Computed values

| Crystal | Symmetry | Case | Method | Result | measured |
|---|---|---|---|---|---|
| alpha-PbO2-type TiO2 | - | ε_[010] = -1.2%, uniaxial | HISS | calculated min. direct gap 5.036 eV | unstrained TiO2 (anatase, I41/amd): smallest direct gap = 3.5 eV |
| Ta2CoRu5 | I4/mmm | at 1.5 gigapascals | OFR2 | mean density of states in a window of roughly ±0.2 eV centred on EF 1.083 states/eV per atom | - |
| CdIn2SiO6 | R3 | - | r²SCAN | lowest zone-centre optic mode frequency (negative when imaginary) 103.4 1/cm; average high-frequency dielectric constant 4.196; direction-averaged n(0) 2.049; birefringence (ne − no) -0.056 | - |
| rutile GeO2 | P42/mnm | +1% uniaxial strain along [001] | AM05 | calculated band gap 1.5 eV | unstrained GeO2 (rutile, P42/mnm): band gap = 4.68 eV (10 K, optical absorption) |